DFT results

1. zinc-blende GaP (F-43m), +2.4% biaxial strain in the (001) plane, other dimensions held: PBE (remark: without LO-TO splitting) highest-frequency Γ mode without LO–TO splitting 325 1/cm [experiment: unstrained GaP (F-43m): highest zone-centre phonon 364.8 cm⁻¹ (far-infrared ellipsometry)]
2. SiO2 (Pna21): MACE-MPA-0 (machine-learned potential) (remark: without LO-TO splitting) highest-frequency Γ mode without LO–TO splitting 1159 1/cm [experiment: SiO2 (rutile (stishovite), P42/mnm): highest zone-centre phonon 967 cm⁻¹ (Raman scattering)]
3. InGa2As3 (P3m1, #156): PBEsol (remark: without LO-TO splitting) highest-frequency Γ mode without LO–TO splitting 253 1/cm
4. SnBi2Te4, nanosheet, on the lattice of GeBi2Te4: LDA (remark: without LO-TO splitting) highest-frequency Γ mode without LO–TO splitting 154 1/cm
5. Mg2AsI (R3m, #160), -1.5% biaxial strain in the (0001) plane: LDA (remark: without LO-TO splitting) highest-frequency Γ mode without LO–TO splitting 354 1/cm
6. platinum(IV) selenide, nanosheet, -2% biaxial strain in its plane: SevenNet-0 (machine-learned potential) (remark: without LO-TO splitting) highest-frequency Γ mode without LO–TO splitting 176 1/cm
7. scandium orthophosphate (I-4, #82): r2SCAN (remark: without LO-TO splitting) highest-frequency Γ mode without LO–TO splitting 1103 1/cm
8. NbCl2Br2 (Cm): PBE+D3(BJ) (remark: without LO-TO splitting) highest-frequency Γ mode without LO–TO splitting 367 1/cm
9. zinc-blende mercuric selenide (F-43m, #216): SCAN (remark: without LO-TO splitting) highest-frequency Γ mode without LO–TO splitting 105 1/cm [experiment: highest zone-centre phonon 133 cm⁻¹ (90 K, Raman scattering)]
10. InAlPAs (R3m, #160), +1% biaxial strain in the (0001) plane: PET-OMAD-S+D3(BJ) (machine-learned potential) (remark: without LO-TO splitting) highest-frequency Γ mode without LO–TO splitting 383 1/cm
11. Zn2SeS (P-4m2), -1% biaxial strain in the (001) plane: PBE+D3(BJ) (remark: without LO-TO splitting) highest-frequency Γ mode without LO–TO splitting 293 1/cm
12. rhombohedral graphite (carbon), +2% biaxial strain in the (0001) plane: LDA (remark: without LO-TO splitting) highest-frequency Γ mode without LO–TO splitting 1481 1/cm [experiment: unstrained C (diamond, Fd-3m): highest zone-centre phonon 1332 cm⁻¹ (single crystal, Raman)]
13. Hf2Si2SeS (P4mm, #99), +1% uniaxial strain along [001]: MACE-MPA-0 (machine-learned potential) (remark: without LO-TO splitting) highest-frequency Γ mode without LO–TO splitting 290 1/cm
14. WMoS6 (Pmma, #51): PET-OMAD-S (machine-learned potential) (remark: doubtful: it relaxed to a cell whose proportions differ from the given one's by over 8%; without LO-TO splitting) highest-frequency Γ mode without LO–TO splitting 528 1/cm
15. Ge2Si (Fm-3m, #225): SevenNet-l3i5 (machine-learned potential) (remark: without LO-TO splitting) highest-frequency Γ mode without LO–TO splitting 115 1/cm
16. Mo3InSe3 (P63/m, #176): LDA (remark: without LO-TO splitting) highest-frequency Γ mode without LO–TO splitting 303 1/cm
17. niobium monophosphide (I41md, #109), -1.5% uniaxial strain along [001]: PET-MAD-S 1.6 (machine-learned potential) (remark: without LO-TO splitting) highest-frequency Γ mode without LO–TO splitting 362 1/cm [experiment: unstrained NbP (non-centrosymmetric body-centred tetragonal (NbAs type), I41md): highest zone-centre phonon 389.2 cm⁻¹ (single crystal, 300 K, polarized micro-Raman)]
18. 2H-gallium(III) arsenide, +2% biaxial strain in the (10-10) plane, other dimensions held: Tersoff (force field) (remark: without LO-TO splitting) highest-frequency Γ mode without LO–TO splitting 331 1/cm [experiment: GaAs (P63mc): highest zone-centre phonon 267 cm⁻¹ (nanostructure, Raman scattering at room temperature)]
19. cubic BaTiO3 (Pm-3m), -2.4% uniaxial strain along [110]: r2SCAN (remark: without LO-TO splitting) highest-frequency Γ mode without LO–TO splitting 495 1/cm [experiment: unstrained BaTiO3 (tetragonal perovskite, P4mm): highest zone-centre phonon 520 cm⁻¹ (powder, 300 K, Raman spectroscopy)]
20. TiSnSe4, nanosheet, -0.75% biaxial strain in its plane: PBEsol (remark: without LO-TO splitting) highest-frequency Γ mode without LO–TO splitting 275 1/cm
21. Ge5Si (Imm2, #44), -3% uniaxial strain along [100], other dimensions held: PET-MAD-S 1.6 (machine-learned potential) (remark: without LO-TO splitting) highest-frequency Γ mode without LO–TO splitting 403 1/cm
22. tungsten disulphide, nanosheet: PBEsol (remark: without LO-TO splitting) highest-frequency Γ mode without LO–TO splitting 438 1/cm
23. RuPtRh2Al8 (C2/m): PET-OMat-S (machine-learned potential) (remark: without LO-TO splitting) highest-frequency Γ mode without LO–TO splitting 390 1/cm
24. lead zirconate titanate 50/50 (P4/mmm, #123): SevenNet-l3i5 (machine-learned potential) (remark: without LO-TO splitting) highest-frequency Γ mode without LO–TO splitting 720 1/cm
25. rhombohedral molybdenum(IV) sulfide: LDA (remark: without LO-TO splitting) highest-frequency Γ mode without LO–TO splitting 471 1/cm [experiment: MoS2 (P63/mmc): highest zone-centre phonon 470 cm⁻¹ (300 K, infrared reflectivity)]
26. In2Ga2SeTe3 (Fmm2), +2.4% biaxial strain in the (001) plane: PET-OMAD-S (machine-learned potential) (remark: without LO-TO splitting) highest-frequency Γ mode without LO–TO splitting 230 1/cm
27. GaSBr (Pmmn): PBE+D3(BJ) (remark: without LO-TO splitting) highest-frequency Γ mode without LO–TO splitting 335 1/cm
28. wurtzite indium(III) phosphide: PBE (remark: without LO-TO splitting) highest-frequency Γ mode without LO–TO splitting 314 1/cm [experiment: InP (zinc blende (B3), F-43m): highest zone-centre phonon 306.9 cm⁻¹ (confocal micro-Raman)]
29. MnCoAs (P4/nmm, #129): MACE-MPA-0 (machine-learned potential) (remark: without LO-TO splitting) highest-frequency Γ mode without LO–TO splitting 257 1/cm
30. ST12 germanium, -1.2% uniaxial strain along [110]: PBE (remark: without LO-TO splitting) highest-frequency Γ mode without LO–TO splitting 273 1/cm [experiment: unstrained Ge (diamond cubic, Fd-3m): highest zone-centre phonon 300.5 cm⁻¹ (300 K, micro-Raman spectroscopy)]
31. CdZnAsI (R3m), -3% biaxial strain in the (0001) plane: PET-OMAD-S (machine-learned potential) (remark: without LO-TO splitting) highest-frequency Γ mode without LO–TO splitting 264 1/cm
32. Sr2ZrPbO6 (Amm2, #38): MACE-MPA-0 (machine-learned potential) (remark: without LO-TO splitting) highest-frequency Γ mode without LO–TO splitting 687 1/cm